Crystal  Symmetry  Case  expt.  Functional  Remark  Highest phonon wavenumber at q = 0 (without LO–TO splitting) [cm^-1]
monoclinic MnFePt2Ni4  C2/m  -  -  MACE-MPA-0 (machine-learned potential)  without LO-TO splitting  280
trigonal In2GaAl3P6  P3m1  -  -  GFN1-xTB (tight binding)  without LO-TO splitting  396
cubic Sn3N4  I-43d  -  -  DFT-PBEsol  without LO-TO splitting  698
zinc blende CdS  -  -  CdS (F-43m): highest zone-centre phonon 246 cm⁻¹ (film, 4.1 nm, 100 K, in situ resonant Raman)  DFT-PBE  without LO-TO splitting  218
monoclinic NaLiAl2O4  C2/m  -  -  SevenNet-l3i5+D3(BJ) (machine-learned potential)  without LO-TO splitting  687
orthorhombic InGaAsBi  Pmm2  -  -  WC  doubtful: differences from other cells or methods may come from unequal k-meshes, smearings or other settings; without LO-TO splitting  211
Ga5N4Sb  I-4m2  -  -  GFN1-xTB (tight binding)  doubtful: it relaxed to a cell whose proportions differ from the given one's by over 8%; without LO-TO splitting  489
rock salt ScSb  Fm-3m  +1% uniaxial strain along [001]  -  DFT (LDA)  without LO-TO splitting  230
CoCd2TeO6  Fm-3m  -  -  PET-OMat-S (machine-learned potential)  without LO-TO splitting  750
monoclinic LaBiLu2O6  Pm  -  -  CHGNet 0.3.0 (machine-learned potential)  without LO-TO splitting  520
C15 ZrV2  Fd-3m  -  -  DFT-r2SCAN  without LO-TO splitting  223
hexagonal HfN  P63/mmc  at 5 GPa  -  DFT-PBEsol  without LO-TO splitting  686